DFT results

Calculations on Cu3SbTe4 in Pmn2_1 with r2SCAN yield a heat of formation of -0.08 eV atom⁻¹.
With GW (G₀W₀@r2SCAN), we obtain for neutral C_i in ordered Sn0.125Si0.875C in C2 (supercell of 48 atoms) (remark: doubtful) a calculated largest energy gap near the Fermi level of 0.809 eV.
With r2SCAN, we obtain for ZnNbF6 in P312 a heat of formation of -2.92 eV atom⁻¹.
In the lab, BaB6 (Pm-3m) shows a = 4.268 Å (diffraction) and a density of 4.35 g/cm³ (cubic). Calculations on BaB6 in Pm-3m with r2SCAN yield a lattice parameter a of 4.267 Å, a crystal density of 4.321 g cm⁻³, a mean nearest-neighbour (NN) spacing of 1.954 Å and a minimum nearest-neighbour distance of 1.756 Å.
Calculations on an Au5Cu(10-10) slab in P-62m (4.2 Å slab) with r2SCAN (remark: doubtful) yield an E_vac − E_F of 5.31 eV.
With SevenNet-0 (machine-learned potential), we obtain for Mg4Sc5Ni in P4/mmm (remark: doubtful: it relaxed to a cell whose proportions differ from the given one's by over 8%) a VRH shear modulus G of 11.20 GPa, a Hill-averaged Young's modulus of 31.44 GPa, a single-crystal elastic constant C11 of 81.90 GPa, a single-crystal elastic constant C12 of 51.28 GPa, a single-crystal elastic constant C13 of 55.34 GPa and a single-crystal elastic constant C33 of 51.43 GPa.
Calculations on neutral V_B (site 2 of 2) in ordered In0.5Al1.5BP3 in P1 (24-atom cell, chemical potentials of the pure elements) with r2SCAN+D4 yield a formation enthalpy of 1.09 eV.
With AM05, we obtain for a FePdAl2(110) slab in P4/mmm (8.3 Å slab) a total magnetic moment per atom of 0.19 μB/atom.